First-principles data

Cs$_{3}$TeO$_{4}$F (space group P$\bar{4}$3m) by PBEsol => computed E$_{gap}$ 3.03 eV
Rb$_{2}$K$_{3}$AuO$_{2}$Te (space group Pmm2) by HSE06 (remark: doubtful) => CBM effective mass 0.87 m_e
cubic BaMoO$_{3}$, biaxially strained by +2.4% in the (001) plane by HSE06 => computed E$_{gap}$ 0.00 eV
ZnSnSb2 (space group I-42d) by PBEsol+D3 => lowest zone-center optical phonon frequency (negative if imaginary) 38.65 cm^-1
gamma-TaNO by PBEsol (remark: without LO-TO splitting) => top zone-centre optical mode 953 cm^-1 [lab value: TaNO (P21/c): highest zone-centre phonon 835 cm⁻¹ (powder, Raman at ambient conditions)]
Na2K (space group P63/mmc) by PET-OMAD-S (machine-learned potential) => polycrystalline shear modulus in the Voigt-Reuss-Hill approximation 1.64 GPa, Young's modulus E in the Hill approximation 4.51 GPa, elastic stiffness c11 8.63 GPa, elastic stiffness c12 5.24 GPa, elastic stiffness c13 4.76 GPa, elastic stiffness c33 8.67 GPa
ordered Hf$_{0.5}$Ti$_{0.5}$Nb$_{4}$ (space group Cmmm) by HSE03 => volume per atom 18.2 Å3/atom
Zr$_{4}$Nb$_{4}$Al$_{3}$Ga (space group Amm2) by HSE12s => computed E$_{gap}$ 0.00 eV
AgSc$_{2}$AsSe$_{2}$ (space group I$\bar{4}$m2), +3% uniaxial deformation along [100], cell otherwise fixed by r²SCAN (remark: without LO-TO splitting) => top zone-centre optical mode 266 cm^-1
NbZrCN (space group Pmm2) by HSE06 (remark: without LO-TO splitting) => top zone-centre optical mode 745 cm^-1
scheelite-type ScVO$_{4}$ by HISS => volume per atom 10.3 Å3/atom [lab value: ScVO4 (I41/amd): volume 11.79 Å³/atom (296 K, diffraction)]
Ca$_{2}$Os$_{2}$SiGeC (space group Cm) by LDA (remark: doubtful: it includes the strain energy of another functional's geometry) => ΔE$_{mix}$ vs. C2/m Ca$_{2}$Os$_{2}$Ge$_{2}$C and C2/m Ca$_{2}$Os$_{2}$Si$_{2}$C -1.587 meV/atom